Calculated properties

rhombohedral perovskite LaCuO3, +1% biaxial strain in the (0001) plane by r²SCAN → volume 11.6 A^3/atom [experimental value: unstrained LaCuO3 (R-3c): volume 11.54 Å³/atom (diffraction)]
In3Al2B3P8 in P222, +2% biaxial strain in the (010) plane by PET-OMAD-S+D3(BJ) (machine-learned potential) → volume 18.1 A^3/atom
FeSO4 in C2/c by PBEsol+DMFT → largest local d moment surviving at long times in the paramagnet 3.859 μ_B, max. instantaneous d moment 3.878 μ_B
Cd4ZnSTe4 in R3m by GGA-PBEsol → Debye temperature (elastic) 178.3 K